Calculated properties

CdHgSeTe(11-20) (P3m1), t_film = 4.5 Å
functional: PET-MAD-S 1.6 (machine-learned potential)
surface energy σ: 0.20 J m⁻²

NiZnSn2 (P-3m1)
functional: LDA
bulk modulus K: 96 GPa

Hf2SnSiO8 (P-1)
functional: SevenNet-l3i5 (machine-learned potential)
bulk modulus K: 206 GPa

Al3NPSb (Cm), (010) surface, 5.4 Å film
functional: PBEsol
electron affinity (EA): 4.74 eV

Fe2CoNi(110) (P4/mmm), t_film = 7.2 Å
functional: MACE-MPA-0 (machine-learned potential)
surface energy σ: 2.41 J m⁻²

hexagonal close-packed Os(10-11), t_film = 12.5 Å
functional: r²SCAN
average DOS within approximately ±0.2 eV of the Fermi level: 0.784 states/eV per atom

AgCuS(010) (Pnma), t_film = 5.9 Å
functional: PBEsol
electron affinity (EA): 3.99 eV

Hf2Zr2CN3(11-20) (R3m), t_film = 6.4 Å
functional: r²SCAN
remark: doubtful: it includes the strain energy of another functional's geometry
surface energy σ: 3.12 J m⁻²

SrPtGe3 (I4mm)
functional: PBEsol
a-axis length: 4.486 Å
cell parameter along the c axis: 10.08 Å
ρ_calc: 8.193 g/cm³
average nearest-neighbor distance: 2.650 Å
shortest interatomic contact: 2.460 Å
experiment: a = 4.486, c = 10.136 Å (X-ray powder diffraction)

beta-Si3N4(0001), t_film = 4.4 Å
functional: r2SCAN+D3(BJ)
remark: doubtful: it includes the strain energy of another functional's geometry
surface energy σ: 3.35 J m⁻²
experiment: Si3N4 (phase not stated): mean surface energy 1.8 J/m² (clean powder surface)

MgHf2O5(001) (Cmcm), t_film = 15.5 Å
functional: LDA
remark: doubtful: it includes the strain energy of another functional's geometry
surface energy σ: 2.06 J m⁻²

Ca3Cu2O4Cl2(101) (I4/mmm), t_film = 11.5 Å
functional: PBEsol
computed energy band gap: 0.00 eV
experiment: bulk Ca3Cu2O4Cl2 (I4/mmm): band gap 1.4 eV (single crystal, 77 K, scanning tunnelling spectroscopy)

TlInP2(11-20) (R3m), t_film = 10.7 Å
functional: PBE
electron affinity (EA): 4.52 eV

BiSbTe3 (R3m), freestanding sheet, 1 layer thick
functional: HSE06@PBE
remark: doubtful
ionization potential (IP): 5.28 eV

WSSe, Bi substituting for Se in a sheet, 8.33% Bi
functional: r²SCAN
remark: doubtful
work function φ: 4.96 eV

Ta2Nb2CN3 (C2/m), (010) surface, 4.5 Å film
functional: PBE
remark: doubtful: it includes the strain energy of another functional's geometry
surface energy σ: 2.76 J m⁻²

InAlAsBi (R3m), Se_Bi center, Se doping level: 25%
functional: r²SCAN
computed gap between the highest occupied and lowest unoccupied levels: 0.000 eV

wurtzite AlN(11-20), t_film = 7.8 Å
functional: HSE06@PBE
computed energy band gap: 4.01 eV
experiment: bulk AlN (wurtzite, P63mc): band gap 6.2 eV (298 K)

InAl2N3(110) (Cmc21), t_film = 4.9 Å
functional: r²SCAN
surface energy σ: 2.13 J m⁻²

ordered WSe0.25Te1.75 (Cm), Se_Te× center (site 3 of 7), 24-atom host supercell, chemical potentials taken from the elemental phases
functional: r2SCAN+rVV10
defect formation enthalpy ΔHf: -0.62 eV

InAl3P2As2 (Pm), biaxial ε∥ = +2.4% in (001) ({0001} in hexagonal indices)
functional: PBE
a-axis length: 6.968 Å
b: 4.143 Å
cell parameter along the c axis: 7.171 Å

BiSbS3 (R3m), freestanding sheet, 3 monolayers
functional: PET-OMat-S+D3(BJ) (machine-learned potential)
energy of cleavage: 0.32 J m⁻²

ordered Si0.5Ge0.25Sn0.25(100) (Pmma), H-passivated thin film, t = 8.0 Å
functional: PBE
ionization potential (IP): 4.41 eV

PdNiSi2(010) (P21/m), t_film = 3.4 Å
functional: PBE
surface energy σ: 1.43 J m⁻²

InAlCO(11-20) (P3m1), t_film = 5.1 Å
functional: PBEsol
surface energy σ: 1.28 J m⁻²

HfTiV4H8 (I-4)
functional: r²SCAN
average DOS within approximately ±0.4 eV of the Fermi level: 0.464 states/eV per atom
energy relative to the composition-weighted average of HfV2H4 and TiV2H4 in their I41/a forms: 1.448 meV/atom

NaC (I41/acd), (110) surface, 11.9 Å film
functional: PBEsol
surface energy σ: 0.46 J m⁻²

AgInI4 (P2/m)
functional: PBE+D3(BJ)
average layer-to-layer distance: 6.712 Å

cubic CsPbBr3 (Pm-3m)
functional: PET-OMAD-S (machine-learned potential)
volume: 40.5 A^3/atom
experiment: volume 40.45 Å³/atom (diffraction)

In2GaAlSbAs3 (Pmm2)
functional: PBEsol
polycrystalline longitudinal sound velocity: 4.342 km/s
polycrystalline transverse sound velocity: 2.401 km/s
Debye temperature (elastic): 266.1 K

CdSnAsP (I212121)
functional: PET-OMat-S (machine-learned potential)
frequency of the highest optical mode at Γ in the computed cell: 306.1 1/cm
energy relative to the composition-weighted average of CdSnAs2 and CdSnP2 in their I-42d forms: 5.091 meV/atom

LaIrSi3(100) (I4mm), t_film = 4.3 Å
functional: PBEsol
work function φ: 4.19 eV